vanadium cobalt nickel silicide (V₂CoNiSi₂) (P-4m2) by PBE (remark: doubtful) -> density of states within about 0.4 eV of the Fermi energy 0.727 states/eV per atom, spin polarization near EF 37.60 %
Cd4SeTe3 (P3m1), neutral Se vacancy, 32-atom cell by PBE0@PBE -> calculated largest energy gap near the Fermi level 1.830 eV, calculated energy of the lowest unoccupied state relative to the highest occupied state 1.830 eV
Ti₅NiBPbSi (Pm) by PBEsol -> calculated bandgap energy 0.00 eV
CrZrCN (11-20) (P3m1), 4.5 Å film by PET-OMat-S (machine-learned potential) -> E_surf 1.58 J m-2
yttrium tantalate (001) (P2₁), 15.9 Å film by MACE-MPA-0+D3(BJ) (machine-learned potential) -> E_surf 2.12 J m-2
hafnium tantalum carbide (HfTa₂C₃) (P-3m1), neutral Ta on the Hf site, 24-atom cell, from the pure elements by MACE-MPA-0 (machine-learned potential) -> ΔEf 0.94 eV
indium aluminum gallium oxide (In₂AlGaO₆) (R3), substitutional Zn on the In site (site 2 of 2), 12.5% Zn by PBEsol -> cell parameter a 5.188 Å, cell length c 13.57 Å, mean distance between the dopant and its 6 nearest neighbours 2.135 Å, relative change in volume per atom -0.961 %
SrPtSb (P-6m2), neutral Sb-on-Pt antisite, under +0.75% of biaxial strain in the (0001) plane (on the ordered crystal's own axes), 24-atom cell by PBEsol -> mean outward relaxation of the nearest neighbours around the defect 0.103 Å, largest displacement magnitude among host-lattice atoms 0.646 Å
tantalum niobium vanadium oxide (TaNbV₂O₁₀) (Pm), substitutional N on the O site (site 10 of 10), 10% N by rev-vdW-DF2 -> total spin moment ms of the cell 0.944 Bohr magnetons, largest single-site spin moment (m_max) 0.481 Bohr magnetons
indium gallium nitride (In₃GaN₄) (Cm), (010) surface, 5.2 Å film by MACE-MPA-0 (machine-learned potential) -> E_surf 1.34 J m-2
lanthanum yttrium chloride (LaYCl₆) (P-6) by r2SCAN (remark: doubtful) -> reciprocal of the direction-averaged inverse hole effective mass 1.808 mₑ
ruthenium cobalt palladium silicide (RuCoPd₂Si₈) (P2/m), neutral Si on the Pd site (site 1 of 2), 24-atom cell, from the pure elements by LDA -> ΔEf 2.04 eV
intermetallic IrRh₂Al₃ (C2/m), substitutional Sn on the Al site (next to 2 Ir and 6 Rh), 1 in 12 by PBE (remark: doubtful: it includes the strain energy of another functional's geometry) -> substitution energy 3.14 eV
Ca4InAuN2 (Amm2) by rev-vdW-DF2 (remark: doubtful: it includes the strain energy of another functional's geometry) -> E_mix (ref. Ca₂AuN and Ca₂InN, both P21/m) 26.52 meV atom⁻¹
tungsten molybdenum nitride (WMoN₂) (P3m1), (11-20) surface, 5.8 Å film by PBEsol -> mean distance to the closest neighbouring atom 1.953 Å, extent of the slab's atomic coordinates along the surface normal 4.639 Å, smallest interatomic separation 1.914 Å
Ga₅As₃Sb₂ (100) (C2), 14.1 Å film by PBE -> E_surf 0.71 J m-2
ScInN2 (P4/mmm), (110) surface, 9.2 Å film by LDA -> EA 3.82 eV
SnSi₂Ge (Fmm2) by GFN1-xTB (tight binding) -> bulk modulus B 72 GPa
1T-TiSe2 (P-3m1), As substituting for Se, 1 in 18 by r²SCAN+D3(BJ) -> cell parameter a 3.538 Å, cell length c 5.952 Å, mean distance between the dopant and its 3 nearest neighbours 2.529 Å, relative change in volume per atom -1.332 %
intermetallic Co₃RhAg₂Cu₂ (P1) by PBEsol -> formation energy from the elements 0.27 eV atom⁻¹
Sn₂SiGeO₈ (Imm2) by MACE-MPA-0+D3(BJ) (machine-learned potential) (remark: doubtful: the cell and its end members may not have kept one structure) -> E_mix (ref. SnGeO₄ and SnSiO₄, both I41md) 1.693 meV atom⁻¹
gallium tin telluride (GaSnTe₂) (P4/mmm), (110) surface, 15.2 Å film by rev-vdW-DF2 -> E_vac − EF 4.82 eV
magnesium zinc sulfide (Mg₂Zn₃S₅) (Cm), substitutional Se on the S site (site 1 of 5), 1 in 15 by r2SCAN -> cell parameter a 6.750 Å, lattice constant b 3.898 Å, cell length c 16.11 Å, mean distance between the dopant and its 4 nearest neighbours 2.480 Å, relative change in volume per atom 0.989 %
Hg₇SeSTe₅ (Cm) by r2SCAN -> E_mix (ref. Hg₇S₂Te₅ and Hg₇Se₂Te₅, both Cm) 0.066 meV atom⁻¹
InSbSTe₂, atomically thin sheet by r²SCAN+D4 (remark: doubtful) -> ionization potential (IP) 5.83 eV
gallium nitride, neutral vacant N site, under +2% of biaxial strain in the (0001) plane, 36-atom cell, Ga-rich by r²SCAN+D3(BJ) -> ΔEf 3.08 eV
reidite (zirconium silicate) by PBE (remark: doubtful: it includes the strain energy of another functional's geometry) -> formation energy from the elements -3.03 eV atom⁻¹; vs experiment: ZrSiO4 (zircon, I41/amd): formation enthalpy -2033.4 kJ/mol (298 K)
In₅As₃Sb₂ (Cm) by PBE+D2 (remark: doubtful: it includes the strain energy of another functional's geometry) -> formation energy from the elements 0.12 eV atom⁻¹
BP (P63/mmc), sheet, 1 layer by HSE06 -> calculated direct band gap 1.381 eV; vs experiment: BP (F-43m): smallest direct gap 4.25 eV (film, photo- and electroreflectance)
NbSSe (P3m1), atomically thin sheet, 1 layer by PBE -> calculated bandgap energy 0.00 eV
tin dioxide (P6₂22) by WC -> formation energy from the elements -1.12 eV atom⁻¹; vs experiment: SnO2 (tetragonal, P42/mnm): formation enthalpy -577.6 kJ/mol (298.15 K)
Si₆C₅Ge (P1), substitutional As on the Ge site, 1 in 4 by r2SCAN -> density of states within about 0.4 eV of the Fermi energy 0.093 states/eV per atom